Simulation summary

When H₄LiNa₃Se₄ in P1, no. 1 is calculated with GGA-PBEsol, the mean electronic relative permittivity is 3.143 and the long-wavelength refractive index (mean over directions) is 1.773.
We ran r²SCAN on InAl4Sb5 in Imm2 (+3% biaxial strain in the (001) plane, other dimensions held) (remark: doubtful) and found that its mean electronic relative permittivity is 11.60 and its long-wavelength refractive index (mean over directions) is 3.405.
When C₂CdMgN₄ in R-3m, no. 166 (1 + 1 superlattice) is calculated with GGA-PBEsol, the mean electronic relative permittivity is 3.925, the mean lattice thermal conductivity at 300 K is 6.645 W/(m K), the lattice thermal conductivity across the c axis at 300 K is 6.698 W/(m K), the mean lattice thermal conductivity at 300 K with a single isotope of each element is 6.710 W/(m K), the long-wavelength refractive index (mean over directions) is 1.981 and the birefringence (extraordinary less ordinary index) is 0.631.
When O₃SZn₄ in I-42m, no. 121 (at 12 GPa) is calculated with BLYP (remark: doubtful), the mean electronic relative permittivity is 5.144 and the long-wavelength refractive index (mean over directions) is 2.268.
When BeCu2Br2Cl2 in Fmm2 is calculated with LDA, the mean electronic relative permittivity is 4.130 and the long-wavelength refractive index (mean over directions) is 2.032.
We ran GGA-PBEsol on GaGeKS₄ in I-4, no. 82 and found that its mean electronic relative permittivity is 4.982, its long-wavelength refractive index (mean over directions) is 2.232 and its birefringence (extraordinary less ordinary index) is -0.061.
We ran GGA-PBEsol on MgY2O4 in Cmcm and found that its mean electronic relative permittivity is 4.223 and its long-wavelength refractive index (mean over directions) is 2.055.
We ran SG4 on BeZnS2 in Cm and found that its mean electronic relative permittivity is 5.741 and its long-wavelength refractive index (mean over directions) is 2.396.
We ran r2SCAN+D4 on BiCsSe₂ in R3m, no. 160 and found that its mean electronic relative permittivity is 8.029 and its long-wavelength refractive index (mean over directions) is 2.834.
When Be₂CdS₂Se₂Te₂Zn₃ in P1, no. 1 is calculated with AK13, the mean electronic relative permittivity is 5.784 and the long-wavelength refractive index (mean over directions) is 2.405.
When AsLaSSr in R3m, no. 160 (+1.8% shear strain between [11-20] and [0001]) is calculated with GGA-PBEsol (remark: doubtful), the mean electronic relative permittivity is 9.715 and the long-wavelength refractive index (mean over directions) is 3.117.
In experiments on unstrained MgP2Si (I-42d), the electronic permittivity is 7.423 (single crystal, in the basal plane, ellipsometry). When chalcopyrite MgP₂Si (+2% uniaxial strain along [110], other dimensions held) is calculated with r2SCAN+D3(BJ), the mean electronic relative permittivity is 7.745 and the long-wavelength refractive index (mean over directions) is 2.783.